HSE06 gives BaLu2Te4 (barium lutetium telluride) in #166 a calculated direct gap Eg^dir of 2.09 eV. HSE06 gives CaInGaO4 (calcium indium gallium oxide) in #91 a calculated direct gap Eg^dir of 3.78 eV. HSE06 gives AuVO3 (gold vanadium oxide) in #63 a calculated direct gap Eg^dir of 1.90 eV and a calculated fundamental gap including spin–orbit effects of 1.71 eV. HSE06 gives Na4FeS4 (sodium iron sulfide) in #114 a calculated direct gap Eg^dir of 0.27 eV. HSE06 predicts that RaB2O4 in #12 has a calculated direct gap Eg^dir of 6.68 eV. r2SCAN gives KAsF6 in R-3m a calculated direct gap Eg^dir of 6.36 eV. HSE06 predicts that Ba2BiAlO6 in P-3m1 has a calculated direct gap Eg^dir of 2.22 eV and a calculated fundamental gap including spin–orbit effects of 2.27 eV. HSEsol gives Ca2ZnN2 in I4/mmm a calculated direct gap Eg^dir of 1.98 eV, a density of 3.69 g/cc and an E_compound − E_competing phases of -85 meV/atom. Experiment gives it a smallest direct gap of 1.9 eV (crystalline Ca2ZnN2, powder). HSE06 predicts that 9R-silicon carbide has a calculated direct gap Eg^dir of 4.45 eV and a density of 3.24 g/cc. As measured, SiC (6H, P63mc) has a density of 3210 kg/m³ (300 K). As measured, SiC (cubic, F-43m) has a smallest direct gap of 6.0 eV (300 K). HSE06 predicts that germanium monosulfide (GeS) in #62 has a calculated direct gap Eg^dir of 1.16 eV and a calculated fundamental gap including spin–orbit effects of 1.06 eV. Measurements on GeS (layered orthorhombic, Pnma) find a smallest direct gap of 1.66 eV (nanostructure, 300 K, photoluminescence). Measurements on GeS (orthorhombic, Pnma) find a band gap of 1.8 eV. HSE06 predicts that AgSbSe in #62 has a calculated direct gap Eg^dir of 0.63 eV. HSE06 gives cubic cadmium peroxide a calculated direct gap Eg^dir of 3.08 eV, a density of 6.38 g/cc and an E_compound − E_competing phases of 177 meV/atom. HSE06 predicts that ErY2CuO6 (erbium yttrium copper oxide) in #1 (remark: 4f levels left out) has a calculated direct gap Eg^dir of 2.50 eV. HSE06 gives Cs7CaTe5F23 in #2 a calculated direct gap Eg^dir of 2.84 eV. HSE06 predicts that Ge4Re3Te3 in Im-3m has a calculated direct gap Eg^dir of 1.14 eV. HSE06 gives RbGaGe4Se10 in I-4 a calculated direct gap Eg^dir of 2.91 eV and a calculated fundamental gap including spin–orbit effects of 2.72 eV.